Relaxed structures from a DFT study of Ru on Ce's site in CeO2 (Fm-3m)

They can include metastable forms and reference structures, such as a clean host or a free molecule. Learned potentials proposed many of the starting structures, and made any amorphous part.

A periodic cell (Ce38O78Ru, charge +2, atomic moments summing to 1.8 μB), relaxed in r2SCAN:
117
Lattice="-8.1565 5.4377 8.1565 -8.1565 -8.1565 5.4377 8.1565 5.4377 8.1565" pbc="T T T"
O -0.949 -0.952 0.962
Ce -2.73 0.091 2.747
O -1.348 -1.342 3.946
O 1.351 1.362 3.959
O -4.053 -4.049 4.059
O -4.075 -1.317 4.086
O -4.089 1.394 4.109
O -1.371 1.383 4.183
Ce -5.406 -5.404 5.388
Ce -2.704 -2.703 5.421
Ce -0.003 0.006 5.442
Ce 2.686 2.702 5.407
Ce -5.437 0.006 5.455
Ce -2.75 2.736 5.484
O -7.1 -7.092 6.578
O 1.359 1.359 6.747
O -6.794 -4.19 6.793
O -4.075 -4.073 6.761
O -6.791 -1.363 6.802
O -4.073 -1.361 6.799
O -1.357 -1.359 6.798
O -4.065 1.348 6.847
O -1.359 1.359 6.844
O -6.784 1.464 6.805
O -4.223 4.086 6.822
O -1.435 4.086 6.813
O 1.298 4.082 6.798
O 3.975 4.078 6.781
O -7.104 4.308 7.112
Ce -5.447 -2.729 8.149
Ce -8.242 -5.393 8.208
Ce -8.142 0.013 8.163
Ce -2.705 -0.016 8.175
Ce 0.002 2.725 8.153
Ce -2.728 5.438 8.163
Ce 2.727 5.441 8.161
Ce -5.396 2.671 8.254
O -6.825 -4.077 9.523
O -4.101 -4.117 9.491
O -9.538 -4.043 9.534
O -6.79 -1.393 9.522
O -4.082 -1.401 9.509
O -9.507 -1.279 9.523
O -6.772 1.271 9.539
O -1.331 1.352 9.535
O 1.373 1.365 9.501
O -9.493 1.532 9.511
O -3.954 4.059 9.534
O -1.285 4.072 9.522
O 1.451 4.082 9.518
O 4.257 4.098 9.512
O -1.353 -1.368 9.632
O -4.052 1.328 9.563
O -6.558 3.879 9.722
Ce -2.762 -2.808 10.836
Ce -8.154 -2.701 10.889
Ce -10.844 0.049 10.864
Ce -5.405 -0.037 10.906
Ce 0.06 0.026 10.852
Ce -8.065 2.708 10.902
Ce -2.679 2.679 10.901
Ce 2.763 2.749 10.863
Ce -5.395 5.352 10.926
Ce 0.013 5.417 10.872
O -9.488 -1.351 12.24
O -6.74 -1.36 12.247
O -3.944 -1.368 12.24
O -12.204 -1.324 12.221
O -1.335 1.218 12.247
O -9.488 1.368 12.225
O 1.399 1.375 12.211
O -4.068 4.041 12.248
O -1.345 4.01 12.244
O 1.371 4.077 12.241
O -4.08 6.755 12.23
O -1.371 6.767 12.229
O 1.34 6.785 12.24
O -4.068 1.349 12.289
O -6.777 1.362 12.264
O -6.79 4.083 12.333
O -1.122 -1.667 12.543
Ce -8.165 0.001 13.608
Ce -5.438 2.711 13.638
Ce 0.011 2.707 13.601
Ce -2.712 5.409 13.597
Ce -0.084 8.109 13.562
Ce -2.761 0.035 13.69
O -1.566 9.32 14.717
O -12.376 -1.364 14.942
O -9.52 1.362 14.913
O -4.072 6.804 14.932
O -9.589 -1.367 14.952
O -6.858 -1.359 14.963
O -4.18 -1.349 14.978
O -6.807 1.361 15.027
O -4.085 1.364 15.004
O -1.358 1.451 14.964
O -6.803 4.078 14.997
O -4.077 4.085 14.965
O -1.343 4.084 14.959
O -1.35 6.726 14.955
O -1.561 -1.134 15.166
Ce -2.728 8.15 16.229
Ce -10.905 -0.019 16.278
Ce -8.164 2.717 16.33
Ce -2.717 2.759 16.331
Ce -5.43 5.453 16.303
Ce -5.471 0.01 16.361
O -9.533 1.342 17.564
O -4.067 6.814 17.647
O -4.092 1.398 17.704
O -6.78 4.093 17.681
O -4.073 4.106 17.682
O -6.811 1.362 17.818
Ce -5.407 2.775 19.017
O -6.776 4.094 20.393
Ru -8.033 2.84 21.645

A periodic cell (Ce38O78Ru, charge +4), relaxed in r2SCAN:
117
Lattice="-8.1565 5.4377 8.1565 -8.1565 -8.1565 5.4377 8.1565 5.4377 8.1565" pbc="T T T"
O -1.009 -1.005 1.018
Ce -2.783 0.108 2.79
O -1.351 -1.337 3.933
O 1.326 1.345 3.886
O -4.043 -4.035 4.031
O -4.084 -1.303 4.087
O -4.116 1.403 4.125
O -1.405 1.404 4.152
Ce -5.378 -5.372 5.329
Ce -2.705 -2.701 5.428
Ce -0.014 0.003 5.42
Ce 2.668 2.697 5.38
Ce -5.453 0.005 5.458
Ce -2.766 2.747 5.487
O -7.165 -7.153 6.435
O -4.076 -4.071 6.738
O 1.342 1.356 6.7
O -6.808 -4.226 6.771
O -6.798 -1.361 6.798
O -4.078 -1.362 6.798
O -1.361 -1.361 6.796
O -1.37 1.357 6.818
O -6.807 1.5 6.82
O 3.997 4.048 6.751
O -4.266 4.09 6.826
O -1.45 4.087 6.807
O 1.305 4.079 6.787
O -4.076 1.347 6.857
O -7.145 4.423 7.146
Ce -5.454 -2.73 8.136
Ce -0.008 2.729 8.128
Ce -8.263 -5.369 8.214
Ce -8.144 0.016 8.161
Ce -2.703 -0.023 8.166
Ce -2.737 5.434 8.155
Ce 2.733 5.434 8.158
Ce -5.377 2.646 8.264
O -6.837 -4.078 9.508
O -4.117 -4.125 9.47
O -9.54 -4.034 9.532
O -6.789 -1.383 9.515
O -4.083 -1.419 9.508
O -9.501 -1.267 9.513
O -1.322 1.35 9.514
O 1.383 1.373 9.467
O -9.484 1.545 9.504
O -3.996 4.03 9.542
O -1.305 4.067 9.512
O 1.446 4.085 9.504
O 4.263 4.106 9.501
O -6.755 1.287 9.562
O -4.041 1.311 9.561
O -6.692 3.966 9.612
O -1.351 -1.388 9.66
Ce -2.782 -2.827 10.808
Ce 0.103 0.057 10.804
Ce 2.762 2.766 10.845
Ce -8.149 -2.692 10.888
Ce -5.395 -0.05 10.904
Ce -10.828 0.053 10.853
Ce -8.055 2.657 10.948
Ce -2.671 2.661 10.895
Ce -5.379 5.331 10.925
Ce 0.006 5.406 10.862
O -9.46 -1.353 12.237
O -6.708 -1.372 12.247
O -3.895 -1.392 12.249
O -12.15 -1.316 12.207
O -1.329 1.17 12.245
O -9.481 1.363 12.238
O 1.402 1.429 12.188
O -4.064 4.032 12.239
O -1.346 3.981 12.237
O 1.367 4.097 12.236
O -4.093 6.742 12.213
O -1.383 6.747 12.216
O 1.32 6.792 12.243
O -6.775 1.34 12.281
O -4.067 1.336 12.288
O -6.779 4.058 12.291
O -1.003 -1.711 12.587
Ce -0.103 8.085 13.534
Ce -8.165 -0.016 13.622
Ce -5.44 2.705 13.64
Ce 0.013 2.699 13.589
Ce -2.716 5.392 13.582
Ce -2.784 0.051 13.698
O -12.425 -1.378 14.921
O -9.611 -1.374 14.944
O -9.527 1.357 14.935
O -1.38 6.744 14.935
O -4.094 6.79 14.907
O -1.454 9.428 14.86
O -6.858 -1.365 14.963
O -4.17 -1.336 15
O -6.814 1.36 15.048
O -4.093 1.364 15
O -1.38 1.419 14.969
O -6.817 4.075 14.951
O -4.079 4.077 14.953
O -1.341 4.08 14.952
O -1.481 -1.253 15.07
Ce -2.78 8.102 16.212
Ce -10.924 -0.032 16.265
Ce -8.173 2.712 16.328
Ce -2.715 2.764 16.323
Ce -5.441 5.448 16.264
Ru -0.006 10.86 16.305
Ce -5.488 0.018 16.369
O -9.566 1.309 17.608
O -6.781 4.093 17.61
O -4.067 6.818 17.618
O -4.092 1.413 17.694
O -4.065 4.123 17.664
O -6.832 1.368 17.856
Ce -5.378 2.822 18.976
O -6.684 4.189 20.283

A periodic cell (Ce38O78Ru, charge -4), relaxed in r2SCAN:
117
Lattice="-8.1565 5.4377 8.1565 -8.1565 -8.1565 5.4377 8.1565 5.4377 8.1565" pbc="T T T"
O -1.483 -1.486 1.503
Ce -2.679 -0.002 2.695
O -4.068 -4.072 4.081
O -4.077 -1.364 4.082
O -1.348 -1.355 4.136
O -1.35 1.342 4.146
O 1.351 1.342 4.146
O -4.075 1.366 4.08
Ce -2.713 -2.716 5.433
Ce -5.43 0.01 5.438
Ce -2.718 2.712 5.439
Ce 2.72 2.712 5.439
Ce -5.455 -5.456 5.47
Ce 0.001 -0.007 5.461
O -4.076 -4.074 6.81
O -6.806 -4.029 6.793
O -4.081 -1.362 6.792
O -1.367 -1.362 6.814
O -6.792 -1.349 6.795
O -6.794 1.341 6.786
O -4.071 1.351 6.794
O -1.358 1.365 6.831
O 1.36 1.365 6.832
O -6.748 4.035 6.808
O -4.049 4.077 6.794
O -1.347 4.076 6.796
O 1.349 4.076 6.796
O 4.051 4.077 6.796
O -6.67 -6.675 6.949
Ce -8.156 -5.485 8.134
Ce -8.155 0 8.148
Ce -5.444 -2.726 8.155
Ce -2.724 0.003 8.162
Ce -5.455 2.739 8.188
Ce 0.001 2.72 8.171
O -9.518 -4.09 9.519
O -6.793 -4.09 9.52
O -4.093 -4.084 9.508
O -9.51 -1.389 9.515
O -6.801 -1.39 9.514
O -4.098 -1.351 9.504
O -1.382 -1.332 9.481
O -9.505 1.301 9.501
O -6.806 1.301 9.502
O -4.078 1.36 9.536
O -1.367 1.381 9.521
O 1.369 1.381 9.52
O -4.024 4.089 9.508
O -1.342 4.086 9.52
O 1.345 4.086 9.521
O 4.026 4.088 9.508
O -6.671 3.951 9.659
Ce -8.156 2.756 10.845
Ce -8.155 -2.733 10.864
Ce -2.72 -2.719 10.87
Ce -10.872 0 10.878
Ce -5.439 0 10.878
Ce 0.001 0.001 10.879
Ce -2.721 2.722 10.886
Ce 2.724 2.721 10.886
Ce -5.476 5.436 10.851
Ce 0.001 5.445 10.871
O -12.206 -1.36 12.229
O -9.503 -1.359 12.225
O -6.808 -1.359 12.226
O -4.105 -1.36 12.229
O -9.52 1.358 12.228
O -6.79 1.357 12.227
O -4.086 1.366 12.237
O -1.358 1.388 12.239
O 1.361 1.388 12.24
O -4.077 4.074 12.237
O -1.36 4.092 12.234
O 1.363 4.092 12.233
O -4.08 6.804 12.238
O -1.366 6.786 12.217
O 1.369 6.786 12.218
O -1.406 -1.313 12.254
O -6.806 4.082 12.293
Ce -10.87 -2.719 13.589
Ce -5.44 -2.719 13.589
Ce -8.155 0.013 13.585
Ce -2.7 -0.018 13.626
Ce -5.441 2.722 13.59
Ce 0.001 2.722 13.592
Ce -2.724 5.448 13.594
Ce 0.001 8.162 13.588
O -12.181 -1.371 14.94
O -9.497 -1.353 14.943
O -6.814 -1.353 14.943
O -4.129 -1.371 14.941
O -9.514 1.359 14.93
O -6.797 1.359 14.931
O -1.348 1.41 14.95
O -4.074 4.076 14.948
O -4.083 6.788 14.949
O -1.36 6.779 14.944
O -4.078 1.364 14.965
O -6.788 4.076 14.969
O -1.363 4.089 14.95
O -1.406 9.472 14.964
O -1.485 -1.236 15.105
Ce -10.877 -0.003 16.306
Ce -5.433 -0.002 16.305
Ce -2.711 2.712 16.311
Ce -5.431 5.44 16.319
Ce -2.699 8.177 16.345
Ce -8.156 2.722 16.353
O -9.537 1.341 17.622
O -6.774 1.341 17.62
O -6.773 4.106 17.638
O -4.061 1.354 17.666
O -4.056 4.087 17.659
O -4.076 6.798 17.692
Ce -5.435 2.719 19.026
Ru -8.155 2.72 20.437
O -6.748 4.125 20.41

A periodic cell (Ce38O78Ru, charge -3, atomic moments summing to 1 μB), relaxed in r2SCAN:
117
Lattice="-8.1565 5.4377 8.1565 -8.1565 -8.1565 5.4377 8.1565 5.4377 8.1565" pbc="T T T"
O -1.334 -1.365 1.361
Ce -2.734 0.001 2.756
O -4.071 -4.08 4.072
O -4.084 -1.362 4.092
O -1.362 -1.361 4.076
O 1.35 1.35 4.127
O -4.079 1.363 4.086
O -1.362 1.364 4.077
Ce -5.457 -5.473 5.439
Ce -2.712 -2.728 5.436
Ce -0.003 0.001 5.44
Ce -2.71 2.728 5.439
Ce 2.721 2.708 5.44
Ce -5.434 0.006 5.452
O -6.674 3.97 6.681
O -4.077 -4.081 6.797
O -6.81 -4.038 6.791
O -6.796 -1.358 6.796
O -4.076 -1.358 6.796
O -1.359 -1.357 6.799
O -6.809 1.323 6.802
O -4.075 1.369 6.796
O -1.357 1.365 6.797
O 1.359 1.357 6.82
O -4.022 4.091 6.802
O -1.329 4.074 6.793
O 1.375 4.079 6.797
O 4.078 4.065 6.788
O -6.675 -6.683 6.915
Ce -8.104 -5.449 8.15
Ce -5.436 -2.721 8.143
Ce -8.159 -0.003 8.157
Ce -2.714 0.012 8.158
Ce 0.015 2.72 8.162
Ce -5.457 2.758 8.157
Ce -2.691 5.438 8.156
Ru 7.206 5.439 8.162
O -9.505 -4.074 9.52
O -6.784 -4.09 9.512
O -4.078 -4.075 9.507
O -9.516 -1.364 9.518
O -6.797 -1.381 9.512
O -4.083 -1.354 9.504
O -1.364 -1.353 9.521
O -6.808 1.312 9.507
O -9.52 1.359 9.515
O -4.072 1.363 9.522
O -1.348 1.366 9.512
O 1.374 1.357 9.527
O -4.021 4.089 9.505
O -1.324 4.078 9.519
O 1.376 4.081 9.518
O 4.078 4.069 9.53
O -6.673 3.964 9.625
Ce -2.737 -2.718 10.837
Ce -5.458 5.439 10.837
Ce -8.142 -2.724 10.874
Ce -10.866 -0.002 10.884
Ce -5.436 0 10.865
Ce 0.054 -0.005 10.888
Ce -8.104 2.725 10.864
Ce -2.71 2.724 10.867
Ce 2.721 2.72 10.886
Ce 0.013 5.445 10.876
O -12.177 -1.367 12.246
O -9.481 -1.359 12.229
O -6.781 -1.36 12.234
O -1.334 -1.358 12.237
O -4.075 -1.347 12.22
O -9.504 1.356 12.239
O -6.78 1.364 12.222
O -4.081 1.371 12.235
O -1.361 1.355 12.233
O 1.35 1.412 12.246
O -4.076 4.079 12.23
O -1.358 4.081 12.233
O 1.36 4.102 12.238
O -4.071 6.804 12.232
O -1.345 6.794 12.231
O 1.375 6.814 12.239
O -6.809 4.084 12.274
Ce -5.41 -2.717 13.593
Ce -8.141 0.002 13.588
Ce -2.737 0.042 13.591
Ce -5.436 2.734 13.592
Ce -0.004 2.723 13.594
Ce -2.713 5.441 13.584
Ce 0.05 8.173 13.602
O -12.178 -1.369 14.943
O -9.511 1.359 14.949
O -6.794 1.363 14.935
O -4.082 6.782 14.949
O -1.362 6.803 14.949
O -9.484 -1.354 14.954
O -6.778 -1.357 14.955
O -1.335 -1.354 14.956
O -4.078 -1.342 14.964
O -4.082 1.374 14.959
O -1.365 1.358 14.96
O -6.796 4.079 14.951
O -4.073 4.077 14.955
O -1.36 4.078 14.954
O -1.334 9.518 14.956
Ce -10.866 -0.005 16.311
Ce -5.434 0.012 16.31
Ce -8.159 2.72 16.31
Ce -2.713 2.717 16.322
Ce -5.438 5.424 16.314
Ce -2.738 8.115 16.314
O -6.803 1.37 17.623
O -6.811 4.074 17.634
O -9.517 1.362 17.678
O -4.07 1.356 17.674
O -4.074 4.078 17.674
O -4.083 6.787 17.675
Ce -5.458 2.723 19.07
O -6.671 4.195 20.28

A periodic cell (Ce38O78Ru, charge -1, atomic moments summing to 2.9 μB), relaxed in r2SCAN:
117
Lattice="-8.1565 5.4377 8.1565 -8.1565 -8.1565 5.4377 8.1565 5.4377 8.1565" pbc="T T T"
O -1.332 -1.345 1.348
Ce -2.751 0.002 2.771
O -4.071 -4.074 4.07
O -4.084 -1.357 4.092
O -1.376 -1.359 4.065
O -4.079 1.353 4.084
O -1.371 1.359 4.063
O 1.347 1.352 4.132
Ce -5.454 -5.478 5.441
Ce -2.716 -2.733 5.439
Ce -0.004 0 5.441
Ce -2.713 2.731 5.443
Ce 2.718 2.706 5.439
Ce -5.441 0.004 5.458
O -6.672 3.963 6.677
O -4.076 -4.081 6.801
O -6.814 -4.038 6.794
O -6.799 -1.36 6.798
O -4.077 -1.36 6.798
O -1.364 -1.36 6.799
O -6.814 1.318 6.802
O -4.077 1.362 6.796
O -1.358 1.362 6.795
O 1.36 1.357 6.822
O -4.018 4.09 6.803
O -1.321 4.074 6.797
O 1.384 4.078 6.8
O 4.091 4.062 6.791
O -6.672 -6.682 6.92
Ce -5.441 -2.724 8.139
Ce -8.1 -5.447 8.151
Ce -8.16 -0.002 8.158
Ce -2.717 0.013 8.158
Ce 0.015 2.718 8.162
Ce -5.454 2.758 8.156
Ce -2.693 5.437 8.158
Ce 2.743 5.437 8.158
Ru 7.227 5.437 8.158
O -9.502 -4.069 9.521
O -6.781 -4.093 9.514
O -4.079 -4.073 9.512
O -9.515 -1.356 9.52
O -6.796 -1.383 9.514
O -4.084 -1.362 9.506
O -1.377 -1.361 9.531
O -6.81 1.307 9.51
O -9.527 1.376 9.516
O -4.071 1.355 9.526
O -1.347 1.363 9.508
O 1.376 1.355 9.532
O -4.02 4.083 9.505
O -1.321 4.076 9.521
O 1.384 4.08 9.517
O 4.091 4.07 9.533
O -6.674 3.957 9.63
Ce -2.752 -2.722 10.826
Ce -5.455 5.435 10.837
Ce -8.142 -2.724 10.876
Ce -10.869 -0.004 10.889
Ce -5.438 -0.001 10.864
Ce 0.057 -0.007 10.886
Ce -8.1 2.725 10.867
Ce -2.713 2.723 10.864
Ce 2.718 2.719 10.889
Ce 0.015 5.442 10.877
O -12.175 -1.365 12.248
O -9.477 -1.358 12.231
O -6.773 -1.362 12.236
O -4.065 -1.352 12.22
O -1.331 -1.375 12.25
O -1.37 1.342 12.236
O -9.503 1.355 12.246
O -6.781 1.363 12.22
O -4.079 1.364 12.242
O 1.346 1.411 12.243
O -4.076 4.075 12.232
O -1.359 4.074 12.233
O 1.36 4.101 12.238
O -4.072 6.806 12.241
O -1.346 6.787 12.231
O 1.375 6.812 12.24
O -6.816 4.082 12.277
Ce -8.142 0.001 13.591
Ce -2.752 0.051 13.592
Ce -5.441 2.738 13.591
Ce -0.004 2.721 13.595
Ce -2.717 5.437 13.581
Ce 0.057 8.165 13.601
O -12.175 -1.372 14.95
O -1.33 -1.373 14.94
O -6.797 1.362 14.932
O -9.478 -1.355 14.957
O -6.772 -1.36 14.952
O -4.065 -1.344 14.963
O -1.377 1.345 14.955
O -9.515 1.356 14.958
O -4.084 1.371 14.952
O -6.798 4.078 14.954
O -4.078 4.078 14.954
O -1.364 4.078 14.954
O -4.084 6.784 14.957
O -1.376 6.811 14.955
O -1.33 9.529 14.97
Ce -10.869 -0.013 16.31
Ce -5.438 0.012 16.314
Ce -8.161 2.718 16.312
Ce -2.717 2.718 16.327
Ce -5.441 5.418 16.318
Ce -2.752 8.105 16.317
O -6.809 1.367 17.621
O -6.815 4.073 17.633
O -4.071 1.35 17.669
O -9.528 1.359 17.691
O -4.076 4.08 17.675
O -4.08 6.792 17.669
Ce -5.454 2.72 19.072
O -6.672 4.199 20.277

A periodic cell (Ce38O78Ru, charge +1, atomic moments summing to 2.8 μB), relaxed in r2SCAN:
117
Lattice="-8.1565 5.4377 8.1565 -8.1565 -8.1565 5.4377 8.1565 5.4377 8.1565" pbc="T T T"
O -1.007 -1.034 1.011
Ce -2.678 0.029 2.678
O -1.357 -1.351 3.942
O -1.373 1.376 4.022
O 1.358 1.372 4.042
O -4.062 -4.067 4.072
O -4.064 -1.33 4.061
O -4.073 1.37 4.075
Ce -5.422 -5.419 5.437
Ce -2.711 -2.709 5.411
Ce -5.43 0.014 5.431
Ce 0.004 0.008 5.435
Ce -2.753 2.731 5.441
Ce 2.698 2.705 5.429
O -6.857 -7.13 6.736
O -6.799 -4.166 6.794
O -4.081 -4.061 6.778
O -6.794 -1.36 6.791
O -4.076 -1.353 6.78
O -1.358 -1.356 6.759
O -4.07 1.36 6.808
O -1.36 1.364 6.769
O 1.359 1.355 6.781
O -6.786 1.468 6.792
O -4.227 4.083 6.798
O -1.442 4.082 6.802
O 1.29 4.082 6.795
O 3.961 4.094 6.8
O -7.145 4.403 7.151
Ce -2.726 -0.003 8.143
Ce -0.002 2.727 8.147
Ce -8.163 -5.423 8.173
Ce -5.439 -2.719 8.151
Ce -8.155 -0.009 8.157
Ce -5.446 2.712 8.227
O -9.522 -4.067 9.523
O -6.81 -4.084 9.511
O -4.093 -4.108 9.494
O -6.804 -1.409 9.515
O -4.097 -1.376 9.489
O -9.528 -1.309 9.518
O -1.373 -1.338 9.527
O -6.809 1.246 9.511
O -4.082 1.357 9.532
O -1.363 1.37 9.502
O 1.349 1.359 9.509
O -9.521 1.485 9.517
O -3.958 4.089 9.51
O -1.293 4.085 9.514
O 1.436 4.082 9.511
O 4.229 4.086 9.514
O -6.524 3.799 9.792
Ce -2.754 -2.783 10.834
Ce -8.169 -2.714 10.88
Ce -10.871 0.031 10.864
Ce -5.431 -0.024 10.88
Ce 0.003 0.015 10.854
Ce -8.087 2.708 10.874
Ce -2.701 2.706 10.871
Ce 2.745 2.737 10.872
Ce -5.4 5.374 10.916
Ce 0.021 5.433 10.873
O -9.537 -1.354 12.238
O -6.792 -1.361 12.237
O -12.291 -1.34 12.237
O -4.044 -1.349 12.223
O -1.349 1.252 12.228
O -9.496 1.357 12.223
O 1.386 1.404 12.218
O -4.064 4.042 12.248
O -1.345 4.029 12.234
O 1.37 4.094 12.235
O -4.07 6.768 12.243
O -1.359 6.781 12.238
O 1.358 6.798 12.227
O -1.297 -1.701 12.292
O -6.778 1.362 12.255
O -4.064 1.353 12.253
O 1.221 -1.243 12.377
O -6.803 4.093 12.361
Ce -10.882 -2.713 13.6
Ce -5.431 -2.713 13.587
Ru 0.001 -2.413 13.595
Ce -8.161 0.004 13.597
Ce -2.737 0.011 13.596
Ce -5.439 2.71 13.63
Ce 0.005 2.71 13.591
Ce -2.713 5.416 13.598
Ce -0.066 8.144 13.599
O -1.628 9.239 14.679
O -1.224 -1.255 14.816
O -9.52 1.363 14.907
O -1.351 4.039 14.95
O -4.07 6.799 14.947
O -9.52 -1.362 14.953
O -6.776 -1.355 14.953
O -4.024 -1.352 14.963
O -12.266 -1.337 14.958
O -4.088 1.35 14.968
O -6.807 1.359 15.017
O -1.377 1.381 14.966
O -6.804 4.08 15.027
O -4.08 4.077 14.97
O -1.341 6.688 14.967
Ce -2.711 8.149 16.241
Ce -10.88 -0.011 16.291
Ce -5.441 0.006 16.348
Ce -8.168 2.723 16.32
Ce -2.728 2.726 16.325
Ce -5.434 5.444 16.325
O -9.509 1.369 17.562
O -4.095 1.376 17.692
O -4.097 4.081 17.697
O -4.086 6.797 17.663
O -6.795 1.362 17.815
O -6.802 4.085 17.751
Ce -5.477 2.751 19.077

A periodic cell (Ce38O78Ru, charge +3, atomic moments summing to 0.9 μB), relaxed in r2SCAN:
117
Lattice="-8.1565 5.4377 8.1565 -8.1565 -8.1565 5.4377 8.1565 5.4377 8.1565" pbc="T T T"
O -1.135 -0.976 1.142
Ce -2.786 0.114 2.792
O 1.328 1.336 3.88
O -4.054 -4.042 4.036
O -1.359 -1.355 3.967
O -4.088 -1.308 4.098
O -4.116 1.408 4.124
O -1.392 1.38 4.198
Ce -5.399 -5.379 5.328
Ce -2.708 -2.705 5.437
Ce -0.018 -0.005 5.418
Ce 2.684 2.696 5.382
Ce -5.454 0 5.459
Ce -2.756 2.743 5.486
O -7.226 -7.188 6.37
O -4.071 -4.078 6.749
O 1.341 1.354 6.701
O -6.799 -4.219 6.781
O -6.796 -1.367 6.803
O -4.077 -1.369 6.809
O -1.362 -1.365 6.811
O -4.078 1.339 6.849
O -1.37 1.354 6.843
O -6.81 1.471 6.817
O 4.056 4.044 6.757
O -4.226 4.075 6.817
O -1.424 4.081 6.803
O 1.335 4.07 6.791
O -7.024 4.456 7.019
Ce -5.443 -2.74 8.147
Ce -0.007 2.721 8.136
Ru -8.175 5.21 8.14
Ce -8.262 -5.381 8.195
Ce -8.148 0 8.161
Ce -2.701 -0.027 8.179
Ce -5.394 2.644 8.233
Ce -2.739 5.429 8.154
Ce 2.735 5.428 8.161
O -6.826 -4.089 9.515
O -4.102 -4.117 9.487
O -9.536 -4.046 9.525
O -6.784 -1.394 9.517
O -4.068 -1.421 9.527
O -9.498 -1.29 9.517
O -1.323 1.351 9.525
O 1.386 1.368 9.473
O -9.488 1.503 9.509
O -6.806 3.943 9.498
O -4.056 4.027 9.537
O -1.335 4.064 9.51
O 1.421 4.081 9.508
O 4.224 4.094 9.509
O -6.753 1.275 9.56
O -4.045 1.312 9.551
O -1.348 -1.39 9.669
Ce 0.103 0.05 10.827
Ce -2.735 -2.808 10.857
Ce -8.141 -2.706 10.887
Ce -5.394 -0.053 10.901
Ce -10.832 0.036 10.863
Ce -8.084 2.653 10.929
Ce -2.686 2.665 10.896
Ce 2.755 2.766 10.851
Ce -5.428 5.346 10.877
Ce -0.007 5.411 10.864
O -9.438 -1.362 12.237
O -6.7 -1.377 12.248
O -12.106 -1.339 12.217
O -1.341 1.186 12.242
O -9.494 1.354 12.247
O 1.381 1.476 12.205
O -6.784 4.05 12.227
O -4.082 4.045 12.223
O -1.359 3.993 12.234
O 1.362 4.121 12.235
O -4.105 6.749 12.203
O -1.383 6.755 12.216
O 1.323 6.797 12.243
O -3.887 -1.393 12.254
O -6.787 1.336 12.271
O -4.074 1.339 12.276
O -0.96 -1.742 12.627
Ce -0.076 8.085 13.549
Ce -8.164 -0.02 13.62
Ce -5.44 2.705 13.615
Ce 0.009 2.711 13.589
Ce -2.728 5.398 13.574
Ce -2.759 0.044 13.699
O -12.438 -1.384 14.921
O -9.623 -1.374 14.945
O -6.814 4.074 14.906
O -4.083 4.074 14.942
O -1.387 6.741 14.931
O -4.097 6.789 14.911
O -6.879 -1.367 14.963
O -4.212 -1.353 14.986
O -9.523 1.353 14.96
O -6.808 1.359 15.028
O -4.085 1.36 14.989
O -1.362 1.459 14.956
O -1.347 4.097 14.954
O -1.342 9.401 14.976
O -1.611 -1.124 15.203
Ce -2.767 8.096 16.243
Ce -10.926 -0.03 16.279
Ce -8.167 2.707 16.327
Ce -2.714 2.759 16.315
Ce -5.445 5.446 16.258
Ce -5.485 0.02 16.358
O -6.79 4.077 17.556
O -4.064 6.814 17.625
O -9.562 1.311 17.665
O -4.086 1.415 17.685
O -4.062 4.13 17.656
O -6.825 1.36 17.818
Ce -5.374 2.828 18.968
O -6.548 4.323 20.145

A periodic cell (Ce19O40Ru, charge +4), relaxed in HSE06 with forces of up to 0.17 eV/Å left:
60
Lattice="-2.7188 5.4377 8.1565 8.1565 5.4377 2.7188 -8.1565 5.4377 -2.7188" pbc="T T T"
O -7.183 6.387 -1.755
O -3.992 4.067 -1.31
O -4.288 6.779 -1.331
Ce -2.834 8.037 -0.102
Ce -2.72 2.788 0.122
Ce -5.402 5.32 0.076
O -0.984 9.913 0.998
O -6.831 6.831 1.174
O 1.287 3.814 1.314
O -1.313 7.06 1.283
O -3.897 9.484 1.323
O -4.08 4.056 1.361
O 1.464 6.593 1.382
O -1.376 4.288 1.463
O -4.103 6.753 1.453
O 1.517 9.31 1.469
Ce 2.789 5.362 2.726
Ce 0.118 8.089 2.722
Ce -5.436 8.158 2.717
Ce -0.108 2.839 2.834
Ce -2.722 5.514 2.789
Ce -2.796 10.998 2.759
O -1.385 9.536 3.872
O -1.313 6.808 3.988
O 1.452 4.124 4.105
O 1.359 6.824 4.082
O 4.021 6.771 4.08
O -6.976 9.484 4.114
O 1.364 9.543 4.131
O -4.171 9.562 4.053
O -4.075 12.261 4.077
O -1.404 12.245 4.171
O -1.331 4.096 4.286
O -4.042 6.831 4.26
O 6.67 7.016 4.253
O -9.887 9.908 4.44
Ce -2.61 8.28 5.322
Ce 0.079 5.561 5.399
Ce 2.72 8.158 5.439
Ce -5.506 10.798 5.435
Ce 0.009 10.954 5.369
Ce -2.833 13.528 5.438
O -1.235 7.012 6.624
O -1.338 9.722 6.694
O 1.389 12.194 6.705
O 1.419 6.771 6.797
O -4.001 9.256 6.844
O 1.363 9.492 6.798
O 4.076 9.542 6.75
O -4.184 12.038 6.777
O -1.404 12.495 6.874
O -3.702 6.397 7.185
Ce 0.003 8.223 8.039
Ce 2.683 10.759 8.08
Ru -2.723 16.289 8.148
Ce -2.716 10.876 8.156
Ce 0.116 13.473 8.264
O 3.934 9.326 9.418
O 1.28 9.504 9.47
O 1.57 12.216 9.489
